[DFT-PBE] titanium(IV) selenide (P42/nmc), at p = 2 GPa: atomic volume = 21.0 Å^3/atom; vs measured: TiSe2 (P-3m1) at ambient pressure: volume 21.60 Å³/atom (diffraction)